Task: estimate the LDA result for aluminium (Fm$\bar{3}$m).
Answer: cell volume per atom 15.8 Å³/atom
Experiment gives it a volume of 16.60 Å³/atom (diffraction).

Q: What does PBE+D3(BJ) give for β-lithium aluminide (uniaxially strained by -2% along [110])?
A: The cell volume per atom is 15.0 Å³/atom.

Q: What does r²SCAN give for ordered NiGe$_{0.5}$Si$_{0.5}$ (Pmm2)?
A: The cell volume per atom is 12.1 Å³/atom.

Task: estimate the r²SCAN result for antifluorite dipotassium selenide (Fm$\bar{3}$m).
Answer: cell volume per atom 37.8 Å³/atom
When it is measured, the volume is 37.69 Å³/atom (diffraction).

Q: What does PET-OMat-S (machine-learned potential) give for AlB$_{2}$N$_{2}$P (P3m1) ((0001) in-plane biaxial strain of -1.5%)?
A: The cell volume per atom is 9.4 Å³/atom.

Q: What does GGA-PBE give for the iridium nitride Ir$_{2}$N (Fm$\bar{3}$m)?
A: The cell volume per atom is 12.9 Å³/atom.

Q: What does GGA-PBEsol give for BaIn4 (I4/mmm)?
A: The cell volume per atom is 29.3 Å³/atom.

Q: What does GGA-PBEsol give for zinc-blende ZnO (uniaxially strained by -2.4% along [110])?
A: The cell volume per atom is 11.7 Å³/atom.
In the lab, unstrained ZnO (P63mc) shows a volume of 11.90 Å³/atom (298 K, diffraction).

Q: What does r²SCAN give for the La-Al-Ga compound LaAl$_{2}$Ga$_{2}$ (P$\bar{3}$m1)?
A: The cell volume per atom is 22.9 Å³/atom.

Q: What does GGA-PBEsol give for ε-hafnium(II) hydride ((001) in-plane biaxial strain of -0.8%)?
A: The cell volume per atom is 8.4 Å³/atom.
In experiments on unstrained HfH2 (I4/mmm), the volume is 8.79 Å³/atom (diffraction).

Q: What does GGA-PBE give for platinous sulfide (P4$_{2}$/mmc) (P = 10 GPa)?
A: The cell volume per atom is 17.7 Å³/atom.
When PtS (P42/mmc) at ambient pressure is measured, the volume is 18.36 Å³/atom (diffraction).

Task: estimate the PET-OMat-S (machine-learned potential) result for rock-salt scandium(III) nitride.
Answer: cell volume per atom 11.5 Å³/atom
Experimentally, it has a volume of 11.46 Å³/atom (diffraction).

Task: estimate the GGA-PBE result for L12 Pt3Sn (Pm-3m).
Answer: cell volume per atom 16.7 Å³/atom
In experiments on Pt3Sn (Pm-3m), the volume is 16.00 Å³/atom (diffraction).

Task: estimate the LDA result for the scandium gold silicide ScAuSi (F$\bar{4}$3m).
Answer: cell volume per atom 18.7 Å³/atom
In experiments on ScAuSi (P-6m2), the volume is 17.42 Å³/atom (diffraction).

Task: estimate the GGA-PBEsol result for diamond cubic Si (Fd-3m).
Answer: cell volume per atom 20.0 Å³/atom
As measured, it has a volume of 20.02 Å³/atom (298 K, diffraction).

Task: estimate the LDA result for hcp yttrium (P6$_{3}$/mmc) (P = 1 GPa).
Answer: cell volume per atom 29.5 Å³/atom
In experiments on Y (P63/mmc) at ambient pressure, the volume is 33.01 Å³/atom (diffraction).

Q: What does revPBE give for AlBNAs (R3m) ((0001) in-plane biaxial strain of -2%)?
A: The cell volume per atom is 12.4 Å³/atom.

Q: What does GGA-PBEsol give for the Al-Co-Ag compound AlCo$_{2}$Ag (P4/mmm)?
A: The cell volume per atom is 12.6 Å³/atom.

Task: estimate the GGA-PBEsol result for layered RhLiO$_{2}$.
Answer: cell volume per atom 9.3 Å³/atom

Task: estimate the GGA-PBE result for In$_{2}$PN (R3m).
Answer: cell volume per atom 20.9 Å³/atom

Task: estimate the PET-OMAD-S (machine-learned potential) result for Si2N2O (Cmc21) (at 12 GPa).
Answer: cell volume per atom 10.6 Å³/atom
When Si2N2O (Cmc21) at ambient pressure is measured, the volume is 11.82 Å³/atom (diffraction).

Q: What does optB88-vdW give for C54 titanium disilicide (Fddd) (P = 2 GPa)?
A: The cell volume per atom is 14.3 Å³/atom.
In the lab, TiSi2 (Fddd) at ambient pressure shows a volume of 14.14 Å³/atom (diffraction).

Task: estimate the PET-OMat-S (machine-learned potential) result for AlPS4 (I-4).
Answer: cell volume per atom 23.7 Å³/atom
When AlPS4 (P222) is measured, the volume is 23.99 Å³/atom (diffraction).

Task: estimate the GGA-PBEsol result for zinc-blende cadmium(II) selenide.
Answer: cell volume per atom 28.2 Å³/atom
Experiment gives CdSe (P63mc) a volume of 28.05 Å³/atom (diffraction).

Q: What does PET-MAD-S 1.6 (machine-learned potential) give for Nb4CN2 (I4/mmm)?
A: The cell volume per atom is 12.3 Å³/atom.

Task: estimate the AM05 result for L12 scandium trialuminide (Pm$\bar{3}$m) ((111) in-plane biaxial strain of +2.4%).
Answer: cell volume per atom 17.5 Å³/atom

Task: estimate the r²SCAN result for L12 In$_{3}$Sc.
Answer: cell volume per atom 22.7 Å³/atom
As measured, it has a volume of 22.18 Å³/atom (diffraction).

Task: estimate the r²SCAN result for fcc Ca (Fm-3m).
Answer: cell volume per atom 43.2 Å³/atom
As measured, it has a volume of 43.63 Å³/atom (299 K, diffraction).

Q: What does MACE-MPA-0 (machine-learned potential) give for ordered Mg$_{0.5}$Zn$_{0.5}$O (P3m1) ((0001) in-plane biaxial strain of +1.5%)?
A: The cell volume per atom is 12.4 Å³/atom.

Q: What does MACE-MPA-0 (machine-learned potential) give for alpha-MoB2 (P6/mmm)?
A: The cell volume per atom is 8.8 Å³/atom.
Experiment gives it a volume of 8.27 Å³/atom (diffraction).

Q: What does Vashishta (force field) give for zinc-blende indium monophosphide ((111) in-plane biaxial strain of +1.5%)?
A: The cell volume per atom is 25.7 Å³/atom.
As measured, unstrained InP (F-43m) has a volume of 25.41 Å³/atom (diffraction).

Q: What does r²SCAN give for ordered Ta$_{0.5}$Nb$_{0.5}$C (P$\bar{4}$m2)?
A: The cell volume per atom is 14.0 Å³/atom.